With DFT-r2SCAN, we obtain for ordered TiPtSn₀.₂₅Si₀.₇₅ (P-43m) an E_form of -1.0 eV/atom.
With optPBE-vdW, we obtain for In4GaPAs4 (Imm2) a computed E_g of 0.0 eV.
With MACE-MPA-0 (machine-learned potential), we obtain for LuZr3 (Pmm2) an E_form of 0.0 eV/atom.
With DFT-r2SCAN, we obtain for RbSi₂N₂I₃ (Pmmn) a computed E_g of 0.0 eV.
With DFT-HSE06, we obtain for GaAl3N3P (Amm2) (-0.5% uniaxial strain along [010]) a computed E_g of 0.4 eV.
With DFT-PBEsol, we obtain for the Nb-W-Mo compound NbWMo₄ (Cmmm) an average volume per atom of 16 Å³/atom.
Calculations on the La-Zn-Al compound La₃Zn₂Al (P4/mmm) with SevenNet-l3i5 (machine-learned potential) yield an E_form of -0.3 eV/atom.
Calculations on ordered Ga₀.₄Al₀.₆P (I-4m2) (pressurized to 3 GPa) with PET-OMat-S (machine-learned potential) (remark: without LO-TO splitting) yield a top zone-centre optical mode of 479 1/cm.
Calculations on niobium vanadium oxide (NbVO₅) (Pmn2₁) ((001) biaxial strain, ε = +0.8%) with DFT-r2SCAN yield a first-shell V bond distance (max.) of 1.746 Å and a strain along the (001) plane normal of -0.647 %.
With DFT (LDA), we obtain for potassium yttrium bismuth sulfide (K₂YBiS₄) (P2/m) (uniaxial strain ε = +2.25% along [100]) an average volume per atom of 25 Å³/atom.
Calculations on A15 PtV₃ (Pm-3n) (uniaxial strain ε = +1.5% along [110]) with HISS yield a near-Fermi-level density of states (DOS, window half-width ≈ 0.2 eV) of 0.808 states/eV per atom, an energy relative to the unstrained structure of 2.497 meV/atom and a σ_uniaxial (tensile > 0) of 4.135 GPa.
Calculations on Ru5Ge (P2/m) (+1% uniaxial strain along [010]) with DFT-r2SCAN yield an average volume per atom of 14 Å³/atom.
Calculations on bromellite (BeO) ((11-20)-plane biaxial strain: +1.5%, cell clamped out of plane) with SCAN yield a computed direct gap E_g,dir of 8.257 eV. Measurements on unstrained BeO (wurtzite, P63mc) find a band gap of 10.6 eV.
Calculations on HgPb₄S₃Se₂ (R3m) with MS-B86bl yield an average volume per atom of 27 Å³/atom.
With DFT-PBEsol, we obtain for the La-Au-Ag compound LaAu₂Ag₂ (I4/mmm) an elastic stiffness coefficient c33 of 153.8 GPa, an elastic stiffness coefficient c44 of 31.78 GPa, an orientationally averaged unscreened plasma frequency of 4.769 eV, an ω_p (basal plane) of 4.309 eV, a Drude plasma energy ħω_p along the c axis of 5.576 eV and a ⟨ρλ⟩ (orientational average) of 15.52 10⁻¹⁶ Ω m².
With SevenNet-l3i5 (machine-learned potential), we obtain for BaNi2Si (Pmmn) a lowest optical-branch frequency at the BZ center (negative for an imaginary mode) of 49.14 1/cm.
Calculations on ordered CdSe₀.₂Te₀.₈ (R3m) ((0001)-plane biaxial strain: -3%, cell clamped out of plane) with DFT-HSE06 yield a computed direct gap E_g,dir of 1.280 eV, an energy relative to the unstrained structure of 19.63 meV/atom and an average in-plane normal stress (+ tensile, − compressive) of -3.276 GPa. In the lab, unstrained CdSe0.2Te0.8 (alloy, F-43m) shows a band gap of 1.43 eV (photoluminescence).
With DFT-r2SCAN, we obtain for Sr4CdCuP2As2 (Pm) a lattice parameter a of 7.654 Å, a lattice parameter b of 4.230 Å, a c-axis length of 9.372 Å, a volumetric mass density of 4.331 g/cm3, a mean nearest-neighbour (NN) spacing of 2.634 Å and a lattice parameter β (conventional cell) of 111.1 °.
With HISS, we obtain for hafnium zirconium oxide (Hf₂Zr₂O) (P4/mmm) a near-Fermi-level density of states (DOS, window half-width ≈ 0.2 eV) of 0.490 states/eV per atom.
Calculations on Sc₂SbS (R-3m) with DFT-r2SCAN (remark: without LO-TO splitting) yield a top zone-centre optical mode of 291 1/cm.
With DFT-HSE06, we obtain for potassium indium hydride (K₂InH₅) (P4/mmm) an average volume per atom of 18 Å³/atom.
With SevenNet-0 (machine-learned potential), we obtain for the Zr-Ti-Pd-Zn compound Zr₂TiPd₃Zn₆ (Imm2) an E_form of -0.5 eV/atom.
Calculations on PtN₂O₂ (R-3m) (pressurized to 1 GPa) with HSE06+D3 yield a lattice parameter a of 3.115 Å, a volumetric mass density of 6.373 g/cm3, a mean nearest-neighbour (NN) spacing of 1.651 Å, a shortest Pt–neighbor distance in the first coordination shell of 2.017 Å, a first-shell Pt bond distance (max.) of 2.017 Å and a volume change of -3.543 %.
Calculations on the Ti-Nb-In compound Ti₂NbIn (P4/mmm) with DFT-PBEsol yield a 300 K lattice-scattering resistivity in the basal plane of 28.25 uOhm cm, a c-axis electron-phonon resistivity at room temperature of 70.74 uOhm cm, a dimensionless electron–phonon coupling λ_el-ph of 0.612 and a mean free path of electrons at room temperature of 3.022 nm.
With DFT-HSE06, we obtain for manganese sulfide (MnS) (I-4m2) an average volume per atom of 22 Å³/atom. Measurements on MnS (F-43m) find a volume of 21.95 Å³/atom (diffraction).
Calculations on the Ti-Ag compound Ti₂Ag (I4/mmm) (uniaxial strain ε = -1% along [100]) with DFT-HSE06 (remark: without LO-TO splitting) yield a top zone-centre optical mode of 312 1/cm.
Calculations on the Sc-Cu-Sn compound ScCu₂Sn₃ (P6/mmm) with MS-B86bl yield an average volume per atom of 22 Å³/atom.
With SG4, we obtain for pyrite PdSe₂ (pressurized to 8 GPa) a computed E_g of 0.0 eV. Experimentally, PdSe2 (layered pentagonal, Pbca) at ambient pressure has a band gap of 0.49 eV (300 K, photoconductor spectral response).
With DFT-PBEsol, we obtain for ordered Hf₀.₅Zr₀.₅SiO₄ (I-4) ((001) biaxial strain, ε = +1.2%) an average volume per atom of 10 Å³/atom.
Calculations on rhenium aluminum silicide (ReAlSi) (P4/nmm) with DFT-r2SCAN yield a lowest optical-branch frequency at the BZ center (negative for an imaginary mode) of 142.1 1/cm, a lattice thermal conductivity (κ_xx + κ_yy + κ_zz)/3 at room temperature of 23.35 W m⁻¹ K⁻¹, a κ_ph(300 K) perpendicular to the c axis of 26.12 W m⁻¹ K⁻¹, a c-axis lattice thermal conductivity at room temperature of 17.82 W m⁻¹ K⁻¹ and an average lattice thermal conductivity of the isotopically pure crystal at room temperature of 23.64 W m⁻¹ K⁻¹.
Calculations on the Ag-Cu compound AgCu₅ (P4/mmm) (uniaxial strain ε = +1.5% along [110]) with DFT-r2SCAN yield a lowest optical-branch frequency at the BZ center (negative for an imaginary mode) of 80.64 1/cm.
With MACE-MPA-0+D3(BJ) (machine-learned potential), we obtain for CuK₄P₂S₈ (P-1) a lowest optical-branch frequency at the BZ center (negative for an imaginary mode) of 40.54 1/cm.